Calculations on Ti2TaMoRh2 (P4mm) with HSE yield a bulk modulus of 182 GPa.
With GGA-PBEsol, we obtain for Pt8Zr (I4/mmm, tetragonal) a cell volume per atom of 15.4 Å3/atom.
Calculations on cubic double perovskite NbAlSr2O6 with r²SCAN yield an electron band mass of 0.94 m₀.
Calculations on FeCo2InN (P4/mmm) with PET-OMat-S (machine-learned potential) (remark: without LO-TO splitting) yield a highest-frequency Γ mode without LO–TO splitting of 524 cm⁻¹.
Calculations on ScFeLa2Se6 (Fm-3m, cubic) (under 2 GPa) with GGA-PBEsol yield a cell volume per atom of 22.3 Å3/atom.
With r²SCAN, we obtain for Mn4VTi (P-3m1, trigonal) (lattice parameters set to TiNbMn4 values) a DOS within ~0.4 eV of E_F of 1.377 states/eV per atom.
With r²SCAN, we obtain for V3TiC2N2 (P-6m2, hexagonal) a DOS within ~0.2 eV of E_F of 0.431 states/eV per atom, an electron spin polarization in an energy window around E_F of 18.54 % and a max. atomic spin moment m_s of 0.805 μ_B.
With HSE06+D3, we obtain for C22H18N4O6S2 (P21/c, monoclinic) (+1.5% [100] uniaxial strain) an a of 14.25 Å, a unit-cell parameter b of 5.137 Å, a unit-cell edge length c of 17.13 Å, a density ρ of 1.593 g/cm^3, an average distance from each atom to its closest neighbor of 1.199 Å and a shortest O–neighbor distance in the first coordination shell of 1.221 Å. Experimentally, C22H18N4O6S2 (P21/c) has a = 14.149 Å (single crystal, 123 K, single-crystal X-ray diffraction, on the paper's own axes).
Calculations on Pt2TeSe (P4/mmm, tetragonal) with TPSS yield a DOS within ~0.2 eV of E_F of 0.535 states/eV per atom and a mean carrier speed at the Fermi energy of 10.51 10⁵ m/s.
Calculations on Zn2Hg4CdBeTe8 (Cm, monoclinic) (under 4 GPa) with r²SCAN yield an a of 29.90 Å, a unit-cell parameter b of 4.330 Å, a unit-cell edge length c of 7.546 Å, a density ρ of 7.291 g/cm^3, an average distance from each atom to its closest neighbor of 2.628 Å and a shortest Te–neighbor distance in the first coordination shell of 2.412 Å.
Calculations on Ag9Al5In (R3) with r²SCAN yield a cell volume per atom of 18.5 Å3/atom.
Calculations on C2Cl3N (P21/c) (at 1.5 GPa) with rVV10 yield a hole eff. mass (directional harmonic avg.) of 2.555 m₀.
Calculations on ZrSnSSe3 (P21/m, monoclinic) with HSE12 yield a theoretical band gap of 1.54 eV.
With WC, we obtain for cubic antiperovskite Na3SeH a theoretical band gap of 2.84 eV.
Calculations on Al4Cu2NiRh (Immm, orthorhombic) with HSE (remark: doubtful: it includes the strain energy of another functional's geometry) yield a configurational energy (Amm2 ordering taken as zero) of 5.138 meV per atom.
With SevenNet-0+D3(BJ) (machine-learned potential), we obtain for HfMnCu2S4 (Fmm2, orthorhombic) a ΔE_f of -0.78 eV/atom.